With GFN1-xTB (tight binding), we obtain for germanium [I4/mmm] a bulk modulus B of 65 GPa. In experiments on Ge (Fd-3m), the bulk modulus is 77 GPa (298 K).
With GGA-PBE, we obtain for HgZnO2 [P3m1] a bulk modulus B of 95 GPa.
Calculations on Ru2FeV [Fm-3m] with GGA-PBEsol yield a bulk modulus B of 253 GPa.
Calculations on WRu [P4/mmm] with GGA-PBEsol yield a bulk modulus B of 330 GPa.
Calculations on GeSi7 [P-43m] with GGA-PBEsol yield a bulk modulus B of 91 GPa.
Calculations on YInTeSe [R3m] with SevenNet-l3i5 (machine-learned potential) yield a bulk modulus B of 25 GPa.
Calculations on GaAl2N2As [P3m1] with PET-OMat-S (machine-learned potential) yield a bulk modulus B of 115 GPa.
Calculations on wolfram with GGA-PBE yield a bulk modulus B of 304 GPa. In experiments on it, the bulk modulus is 323 GPa.
With PET-MAD-S 1.6 (machine-learned potential), we obtain for HfTa2Nb3C6 [Cm] a bulk modulus B of 249 GPa.
With CHGNet 0.3.0 (machine-learned potential), we obtain for β-mercury(II) sulfide a bulk modulus B of 59 GPa. In experiments on HgS (cinnabar), the bulk modulus is 19.4 GPa (isothermal, powder XRD).
With GGA-PBEsol, we obtain for niobium monophosphide [I4_1md] a bulk modulus B of 202 GPa. Experiment gives NbP (I41md) a bulk modulus of 207 GPa (synchrotron XRD in a diamond anvil cell).
Calculations on CoNiGeSi [Pmm2] with SevenNet-l3i5 (machine-learned potential) yield a bulk modulus B of 166 GPa.
With SevenNet-0 (machine-learned potential), we obtain for ScMnC2 [R-3m] (remark: doubtful: it relaxed to a cell whose proportions differ from the given one's by over 8%) a bulk modulus B of 208 GPa.
Calculations on Ag2CoSn [F-43m] with MACE-MPA-0 (machine-learned potential) yield a bulk modulus B of 100 GPa.
With GGA-PBE, we obtain for B1 lutetium monosulfide a bulk modulus B of 103 GPa.
Calculations on wurtzite SiGe [P6_3mc] with optB88-vdW yield a bulk modulus B of 72 GPa.
With SevenNet-l3i5 (machine-learned potential), we obtain for FeIr3 [Pm-3m] a bulk modulus B of 286 GPa.
Calculations on hexagonal GaTe [P63/mmc] with r2SCAN+D3(BJ)-ATM yield a bulk modulus B of 24 GPa. As measured, GaTe (C2/m) has a bulk modulus of 36.1 GPa (high-pressure diffraction).
Calculations on Co2ZrSi6 [I4/mmm] with SevenNet-0 (machine-learned potential) yield a bulk modulus B of 163 GPa.
With MACE-MPA-0 (machine-learned potential), we obtain for InGaSeTe [Cm] a bulk modulus B of 44 GPa.
With SevenNet-0 (machine-learned potential), we obtain for aluminium nitride a bulk modulus B of 194 GPa. As measured, AlN (P63mc) has a bulk modulus of 207.9 GPa (wurtzite).
With GGA-PBEsol, we obtain for GaBP2 [P-4m2] a bulk modulus B of 117 GPa.
Calculations on Mg3GaC [Pm-3m] with RPBE yield a bulk modulus B of 60 GPa.
With vdW-DF-C09, we obtain for metallic silver a bulk modulus B of 113 GPa. As measured, it has a bulk modulus of 103.6 GPa.